r2SCAN gives Zn3Cd4S5Te2 (space group #160) (remark: without LO-TO splitting) a top zone-centre optical mode of 326 cm^-1. TM gives HfNb2TaN4 (space group #25) an E_f of -1.3 eV atom⁻¹. HISS+SOC predicts that Mg3ZnS4 (space group R-3m) has an average volume per atom of 17 Å³ per atom. PET-OMAD-S+D3(BJ) (machine-learned potential) predicts that SnCu2Cl6 (space group #146) ((0001)-plane biaxial strain: +3%) has a total energy per atom referenced to zero strain of 7.556 meV atom⁻¹ and a direction-averaged in-plane stress σ_ip (positive for tension) of 1.696 GPa. PET-OMAD-S+D3(BJ) (machine-learned potential) gives AlKTe2 (space group #122) (remark: doubtful: it relaxed to a cell whose proportions differ from the given one's by over 8%) an average volume per atom of 32 Å³ per atom. HSE06@PBE predicts that SrCP2 (space group #166) has a calculated bandgap energy of 1.6 eV. PET-OMAD-S (machine-learned potential) predicts that GaInTe (space group #156) (remark: without LO-TO splitting) has a top zone-centre optical mode of 135 cm^-1. HISS predicts that CuHf (space group #129) (fixed HfPd cell) (remark: without LO-TO splitting) has a top zone-centre optical mode of 161 cm^-1. HSE06 predicts that IrRhAgGa (space group F-43m) (on the lattice of IrRhZnGa) has a D(E) averaged from about 0.2 eV below to about 0.2 eV above E_F of 0.510 states/eV per atom and an avg. Fermi velocity v_F of 6.818 10⁵ m/s. PBEsol gives Pd2Mo (space group #166) a resistivity–mean free path product in the basal plane of 5.348 10⁻¹⁶ Ω m² and a c-axis resistivity scaling figure of merit (ρ_0λ) of 8.920 10⁻¹⁶ Ω m². PBEsol gives BiInScO2 (space group #107) ((001)-plane biaxial strain: -1.2%) an average volume per atom of 18 Å³ per atom. HSE06 gives cesium hexafluorobromate(V) (CsBrF6) (space group #166) (remark: doubtful: two programs disagree under PBEsol) a lowest zone-center optical phonon frequency (negative if imaginary) of 13.23 cm^-1. MACE-MPA-0 (machine-learned potential) gives CoRhReSi (space group #216) an E_f of 0.1 eV atom⁻¹. r2SCAN gives MgZn6S6Se (space group #160) (remark: without LO-TO splitting) a top zone-centre optical mode of 384 cm^-1. r2SCAN gives Ga3AlMg2O8 (space group #166) an elastic Debye temperature θ_D of 663.7 K. MGGAC predicts that Ba3FeBi2O9 (space group P-3m1) has a D(E) averaged from about 0.4 eV below to about 0.4 eV above E_F of 0.071 states/eV per atom, a DOS spin polarization near E_F of -40.32 % and a maximum spin magnetic moment on a single atom of 4.054 μB. r2SCAN gives Cd2Au2La (space group #139) an E_f of -0.6 eV atom⁻¹. PBEsol predicts that GaScN2 (space group #164) (remark: without LO-TO splitting) has a top zone-centre optical mode of 677 cm^-1. r2SCAN+rVV10+SOC gives LaPt2Ge2 (space group I4/mmm) (on the lattice of LaNi2Ge2) a D(E) averaged from about 0.2 eV below to about 0.2 eV above E_F of 0.579 states/eV per atom. r2SCAN gives V3Ba2O9 (space group #4) ((001)-plane biaxial strain: -0.5%) a unit-cell edge length a of 8.273 Å, a lattice parameter b of 5.867 Å, a c of 9.366 Å, a D_calc of 4.579 g/cm³, an average nearest-neighbor distance ⟨d_NN⟩ of 1.834 Å and a d_min(Ba–first shell) of 2.619 Å. When V3Ba2O9 (P21) is measured, a = 8.117, b = 5.97, c = 9.29 Å (single crystal, single-crystal diffraction, on the paper's own axes). r2SCAN predicts that CuAu-ordered Ga2PAs has a lowest zone-center optical phonon frequency (negative if imaginary) of 101.0 cm^-1, a mean κ_lat (T = 300 K) of 44.21 W/(m·K), a κ_lat ⊥ c at room temperature of 46.30 W/(m·K), a lattice thermal conductivity parallel to c (300 K) of 40.03 W/(m·K) and a mean κ_lat of the monoisotopic crystal at room temperature of 45.49 W/(m·K). When GaP0.5As0.5 (alloy, F-43m) is measured, the thermal conductivity is 0.14 W/(cm K) (polycrystal, 273 K, Te-, Se- or Si-doped, n = 2-4e18 cm-3). SevenNet-0 (machine-learned potential) gives LiNaSeO4 (space group #82) a bulk modulus of 31 GPa. r2SCAN predicts that WInLu5O12 (space group #1) has an E_f of -3.3 eV atom⁻¹. PBEsol predicts that RbCuSe (space group P63/mmc) has a modulus of rigidity (Hill average) of 23.99 GPa, a polycrystalline Young's modulus (Hill) of 59.93 GPa, a C11 of 98.00 GPa, a C12 of 37.17 GPa and a C13 of 14.59 GPa. PBEsol predicts that MgAgZn2 (space group I-4m2) has a room-temperature resistivity of 7 μΩ·cm. MACE-MPA-0 (machine-learned potential) predicts that Ga2Ni2ScCa (space group #164) has an E_f of -0.5 eV atom⁻¹. MACE-MPA-0 (machine-learned potential) predicts that AgScSSe (space group #8) ((010)-plane biaxial strain: -1%) has a lowest zone-center optical phonon frequency (negative if imaginary) of 58.42 cm^-1. r2SCAN0 gives Al2In3AsSb4 (space group #160) ((10-10)-plane biaxial strain: -2%) a calculated bandgap energy of 1.1 eV. LDA predicts that GaAlIn2NSb3 (space group #25) has an average volume per atom of 25 Å³ per atom. PBE0+SOC predicts that AlScY4N6 (space group #12) has an elastic Debye temperature θ_D of 647.1 K. HSE06 predicts that Al2RuW (space group #63) has a D(E) averaged from about 0.2 eV below to about 0.2 eV above E_F of 0.557 states/eV per atom. revTPSS predicts that PbSi5 (space group #12) (remark: doubtful: it includes the strain energy of another functional's geometry) has an E_f of 0.2 eV atom⁻¹.